Calculated properties

DFT-PBEsol run on Ba-Ga-Bi compound Ba2GaBi5 (I4mm), In at the Ga position, site fraction 1/4 finished: substitution energy = -0.3 eV
vdW-DF-cx run on RhNiCuZn (F-43m), (110) surface, 4.1 Å film (remark: doubtful: the smearing may have much effect on the result) finished: spin polarisation near the Fermi level = -38.80 %, largest spin moment on one atom = 0.377 μB
HSE06+D3(BJ) run on Si4TeS7 (P1) finished: volume = 25 Å³/atom
PBEsol+D3(BJ) run on cadmium tin selenide CdSnSe2 (P-1), neutral vacancy on the Cd sublattice (site 1 of 2), 24-atom supercell, referenced to the pure elements (remark: doubtful: it includes the strain energy of another functional's geometry) finished: defect formation energy = 1.3 eV
DFT-PBEsol run on MgCd5SeTe5 (Pm), neutral Te vacancy (site 1 of 5), 24-atom cell finished: mean outward shift of the defect site's first shell of neighbours = -0.329 Å, largest shift of a host atom = 0.796 Å
DFT (LDA) run on ilmenite-type ZnSnO3 (R-3), (11-20) surface, 10.6 Å film finished: calculated band gap = 1.3 eV; vs lab value: bulk ZnSnO3 (R-3): band gap 3.7 eV (powder, optical absorption)
DFT-r2SCAN run on Cu2CdSiS2Se2 (C2), Ga at the Cd position, site fraction 1/4 finished: lattice constant a = 11.82 Å, lattice constant b = 5.598 Å, lattice constant c = 5.607 Å, mean distance from the doped site to its 4 nearest neighbours = 2.556 Å, change in volume per atom = -0.358 %
HISS run on Sc3P2Bi (P63/mmc) finished: density of states within about 0.4 eV of the Fermi level = 0.272 states/eV per atom